Calculations on the (11-20) Li2NbBiO6 surface (#148) (thickness t = 7.8 Å) with HSE03 yield a CBM depth below vacuum of 5.76 eV.
With PBE+D3(BJ), we obtain for Se substituting for Br (site 2 of 4) in HfZrBr8 (P2) (1 in 32) a substitution energy of 2.49 eV.
With rev-vdW-DF2, we obtain for H5P3O10 (#2) an average electron effective mass of 0.54 m0.
With MACE-MPA-0+D3(BJ) (machine-learned potential), we obtain for W4S3O5 (#8) a frequency of the lowest Γ-point optical mode (negative values denote imaginary frequencies) of 62.96 cm-1.
With PBE+D3(BJ), we obtain for HfZrS4 (#12) an average volume per atom of 21.7 Å³ per atom.
With MACE-MPA-0 (machine-learned potential), we obtain for the (0001) MgNi4S6 surface (#148) (thickness t = 10.7 Å) a surface energy γ of 0.90 J m-2.
With DFT (PBEsol), we obtain for PtInGa (F-43m) a density of electronic states g(E) within roughly 0.4 eV on either side of the Fermi level of 0.430 states/eV per atom.
With r2SCAN meta-GGA, we obtain for Cl_O (site 3 of 3) in TiV3O8 (#65) (substituted fraction x = 1/16) a cell length a of 6.332 Å, a b of 6.947 Å, a unit-cell parameter c of 5.819 Å, an average nearest-neighbor distance at the 3-coordinate dopant site of 2.399 Å and a relative change in mean atomic volume of 7.787 %.
With PBE+D3(BJ), we obtain for SrCaMg4 (#186) (remark: doubtful) a density of electronic states g(E) within roughly 0.4 eV on either side of the Fermi level of 0.742 states/eV per atom.
Calculations on Cs2PbGeI2Br4 (#139) with DFT (PBE) yield an average electron effective mass of 0.09 m0.
With DFT (PBE), we obtain for Pd_Ru in Ru2Pt (#71) (substituted fraction x = 1/18) a density of electronic states g(E) within roughly 0.4 eV on either side of the Fermi level of 0.980 states/eV per atom.
With revPBE+D3(BJ), we obtain for the (110) surface of AlN (F-43m) (10.8 Å film) a CBM depth below vacuum of 2.71 eV. Experiment gives AlN (phase not stated) an electron affinity of 1.9 eV (clean surface, approximate).
Calculations on the (11-20) surface of CoPtCu (P3m1) (4.0 Å film) with DFT (PBE) yield an electron work function of 4.80 eV.
With HSE06@PBE, we obtain for cotunnite-type SnCl2 a calculated max. energy gap near EF of 3.942 eV and a calculated E_LUMO − E_HOMO of 3.942 eV. Measurements on SnCl2 (Pnma) find a band gap of 3.9 eV (300 K, diffuse reflectance).
With DFT (PBEsol), we obtain for the (100) tetragonal SrTiO3 surface (#140) (thickness t = 8.2 Å) a CBM depth below vacuum of 3.73 eV. Experiment gives SrTiO3 (Pm-3m) an electron affinity of 3.9 eV.
With WC, we obtain for the (001) NaCl-type HfC surface (thickness t = 7.0 Å) a density of electronic states g(E) within roughly 0.2 eV on either side of the Fermi level of 0.165 states/eV per atom.
Calculations on a (11-20) film of AsP (thickness ~9 Å, Si replacing the outermost As atoms) with revPBE yield a density of electronic states g(E) within roughly 0.2 eV on either side of the Fermi level of 0.523 states/eV per atom.
Calculations on V_Zn (q = 0) in MgZnO2 (#160) (28-atom simulation cell, with respect to the elemental phases) with DFT (PBE) yield an E_form of 5.62 eV.
With DFT (PBE), we obtain for the (100) rutile-type IrO2 surface (thickness t = 6.7 Å) (remark: doubtful: it includes the strain energy of another functional's geometry) a surface energy γ of 1.88 J m-2.
With DFT (PBEsol), we obtain for the (110) ZB InP surface (thickness t = 4.2 Å) a CBM depth below vacuum of 3.70 eV. When it is measured, the electron affinity is 4.38 eV (single crystal, (110) face, photoelectric threshold minus gap).
Calculations on CdInGaS4 (Ama2) with r2SCAN+D3(BJ) yield a directionally averaged hole effective mass (harmonic mean) of 0.720 m0.
Calculations on a sheet of 1T-TiSe2 (#164) (2-layer) with rev-vdW-DF2 yield a nearest-neighbor distance averaged over all atoms of 2.553 Å, a vertical distance between the top and bottom atoms of 9.184 Å and a mean spacing of neighbouring layers of 6.078 Å.
Calculations on a neutral Ti vacancy (next to 3 Ge and 7 Si) in Ti2GeSi3 (C2) (36-atom cell) with DFT (PBE) yield an average outward relaxation of the first-neighbor shell around the defect of -0.046 Å and a maximum host-atom displacement Δr_max of 0.145 Å.
With DFT (PBE), we obtain for the (100) TiGeO4 surface (#31) (thickness t = 8.7 Å) an ionization energy of 6.44 eV.
Calculations on the (11-20) Si2CGe surface (#156) (thickness t = 6.9 Å) with PBE+D3(BJ) (remark: doubtful: it includes the strain energy of another functional's geometry) yield a surface energy γ of 0.64 J m-2.
With PBE+D3(BJ), we obtain for Sn4S4Se3Te (#156) a density of electronic states g(E) within roughly 0.4 eV on either side of the Fermi level of 0.164 states/eV per atom.
Calculations on the (10-10) Au2CuSn3 surface (#164) (thickness t = 7.4 Å) with r2SCAN meta-GGA yield a density of electronic states g(E) within roughly 0.2 eV on either side of the Fermi level of 0.529 states/eV per atom.
With HSE06@PBE, we obtain for the (0001) Y2O3 surface (#167) (thickness t = 10.1 Å) a calculated smallest valence-to-conduction band gap at the same k-point of 3.949 eV. In experiments on bulk Y2O3 (Ia-3), the optical gap is 5.61 eV (polycrystal, Tauc analysis of the UV absorption edge).
With SevenNet-l3i5 (machine-learned potential), we obtain for half-Heusler YNiSb a GH of 34.53 GPa, an isotropic Young's modulus in the Voigt–Reuss–Hill (VRH) scheme of 93.07 GPa, an elastic constant C11 of 172.6 GPa, an elastic constant C12 of 66.53 GPa, an elastic constant C44 of 25.73 GPa and a Poisson's ratio νH in the Hill approximation of 0.348.
With PBEsol+D3, we obtain for GaAl3PSb3 (#6) (remark: doubtful: it includes the strain energy of another functional's geometry) a heat of formation of -0.17 eV atom⁻¹.
With DFT (PBE), we obtain for the (010) Ca2ZnSn surface (#38) (thickness t = 4.4 Å) a nearest-neighbor distance averaged over all atoms of 2.862 Å, a distance between the top and bottom atomic planes of the slab of 3.209 Å and a shortest interatomic distance d_min of 2.675 Å.
Calculations on a neutral Si vacancy in diamond cubic Si (Fd-3m) (32-atom cell, from the pure elements) with DFT (PBEsol) yield an E_form of 3.72 eV. Experimentally, Si (Fd-3m) has a vacancy formation energy of 4 eV (high-purity bulk, sealed in hydrogen atmosphere).